DFT results

IrLaSi3 (I4mm) ((110) biaxial strain, ε_∥ = -2.25%, ε_⊥ = 0) was studied in MACE-MPA-0 (machine-learned potential), where its strain energy per atom equals 20.60 meV atom⁻¹ and its average in-plane normal stress (+ tensile, − compressive) equals -8.387 GPa.
Ge3Sn (P3m1) (sheared by +1.5% between the [1-100] and [0001] axes) was studied in DFT (PBE), where its density of electronic states g(E) within roughly 0.2 eV on either side of the Fermi level equals 0.084 states/eV per atom, its strain energy per atom equals 0.537 meV atom⁻¹ and its stress in shear equals 0.425 GPa.
Within SevenNet-0 (machine-learned potential), MgFe2O4 (I41/amd) (+1.6% biaxial strain in the (100) plane) (remark: doubtful) is found to have a strain energy per atom of 4.528 meV atom⁻¹ and an average in-plane normal stress (+ tensile, − compressive) of 4.091 GPa.
Within DFT (PBE), VSiC2 (P63mc) (remark: doubtful: it includes the strain energy of another functional's geometry) is found to have an enthalpy of formation of 0.11 eV per atom.
Within PBE0@PBE, Zn2Sn3O8 (C2/m) (at 3 GPa) is found to have a calculated minimum vertical band gap of 4.076 eV.
AlGaInN3 (Cm) (under biaxial strain of +1.5% in the (001) plane) was studied in DFT (PBEsol), where its electron effective mass m* equals 0.15 mₑ.
ZrVN2 (R-3m) (at 6 GPa) was studied in DFT (PBEsol), where its density of electronic states g(E) within roughly 0.2 eV on either side of the Fermi level equals 0.469 states/eV per atom and its avg. Fermi velocity v_F equals 4.650 10⁵ m/s.
Ta2O5 (Cmmm) (-2% uniaxial strain along [010]) was studied in PET-OMAD-S (machine-learned potential), where its strain energy per atom equals 4.381 meV atom⁻¹ and its tension-positive uniaxial stress equals -5.154 GPa.
A nanosheet of tantalum(IV) oxide was studied in DFT (PBE), where its E_vac − E_F equals 5.10 eV.
Within DFT (r2SCAN), Al2O6SrZr (P4/mmm) is found to have a volume of 10.0 Å³/atom.
Within DFT (PBEsol), HgK4P2 (R-3m) is found to have an enthalpy of formation of -0.37 eV per atom.
Within DFT (PBE), TaSiC2 (P3m1) is found to have a density of electronic states g(E) within roughly 0.2 eV on either side of the Fermi level of 0.493 states/eV per atom and an avg. Fermi velocity v_F of 3.259 10⁵ m/s.
Within DFT (PBE), HfZr2SiO8 (C222) (remark: doubtful: it includes the strain energy of another functional's geometry) is found to have an enthalpy of formation of -3.17 eV per atom.
WHfSi2O8 (Imm2) was studied in GLLB-SC, where its calculated minimum vertical band gap equals 1.407 eV.
Nb3Pb2Ta3 (Pmm2) was studied in DFT (PBEsol), where its lattice constant a equals 5.264 Å, its unit-cell edge length b equals 5.348 Å, its lattice parameter c equals 5.311 Å, its D_calc equals 13.73 g/cm³ and its ⟨d_NN⟩ equals 2.703 Å.
zinc-blende AlP (F-43m) (+2.25% biaxial strain in the (001) plane) was studied in DFT (PBE), where its volume equals 21.3 Å³/atom.
HgLiNaTe2 (P-4m2) was studied in AM05, where its electron effective mass m* equals 0.08 mₑ.
A nanosheet of MoSTe (in-plane strain: -1.5%, biaxial) was studied in Stillinger-Weber (force field), where its strain energy per atom equals 4.772 meV atom⁻¹ and its mean in-plane 2D stress (positive = tensile) equals -1.609 N/m.
CoNi3 (R-3m) (-0.5% axial strain in the [0001] direction) was studied in DFT (PBEsol), where its calculated E_gap equals 0.00 eV.
Within DFT (r2SCAN), Hf2MoSi8W (Cmm2) is found to have a volume of 14.7 Å³/atom.
Within DFT (LDA), hexagonal close-packed titanium (+0.75% axial strain in the [0001] direction) (remark: without LO-TO splitting) is found to have a top zone-centre optical mode of 203 cm^-1.
SiGe (Pm) (-3% uniaxial strain along [001]) was studied in DFT (PBEsol), where its volume equals 21.1 Å³/atom.
Within CHGNet 0.3.0 (machine-learned potential), rutile GeO2 (P42/mnm) is found to have a volume of 9.7 Å³/atom. Measurements on it find a volume of 9.26 Å³/atom (diffraction).
CuMgZn (Imma) (+3.6% axial strain in the [100] direction) was studied in DFT (LDA) (remark: doubtful), where its strain energy per atom equals 8.165 meV atom⁻¹ and its tension-positive uniaxial stress equals 4.922 GPa.
PbHfO3 (P4mm) was studied in hybrid DFT (HSE06), where its calculated minimum vertical band gap equals 3.713 eV. When PbHfO3 (perovskite, Pbam) is measured, the band gap is 3.4 eV (optical measurement).
CK2SV (P-6m2) was studied in DFT (PBE), where its D_calc equals 2.489 g/cm³, its ⟨d_NN⟩ equals 2.579 Å, its lattice constant a equals 3.506 Å, its lattice parameter c equals 10.86 Å and its average of the 4 shortest interatomic distances from the K site equals 3.033 Å.
InAsO4 (P3121) was studied in HSE06@PBE, where its calculated minimum vertical band gap equals 4.304 eV.
A nanosheet of Se2TeV2 was studied in MACE-MPA-0 (machine-learned potential), where its enthalpy of formation equals -0.46 eV per atom.
SnWO5 (Pm) (+1.2% uniaxial strain along [001]) was studied in DFT (r2SCAN) (remark: doubtful), where its harmonic mean of the directional hole effective masses equals 2.181 mₑ.
Hg8S4SeTe3 (P3m1) was studied in PET-OMat-S (machine-learned potential), where its G_VRH equals 12.62 GPa, its Hill Young's modulus E_H equals 34.27 GPa, its elastic stiffness coefficient c11 equals 57.16 GPa, its elastic stiffness coefficient c12 equals 33.23 GPa, its elastic stiffness coefficient c13 equals 28.13 GPa and its elastic stiffness coefficient c33 equals 69.14 GPa.
B2 CaCd was studied in PBE+D3 (remark: without LO-TO splitting), where its top zone-centre optical mode equals 146 cm^-1.
Within DFT (PBE), AuSn2 (Pbca) is found to have a density of electronic states g(E) within roughly 0.4 eV on either side of the Fermi level of 0.395 states/eV per atom.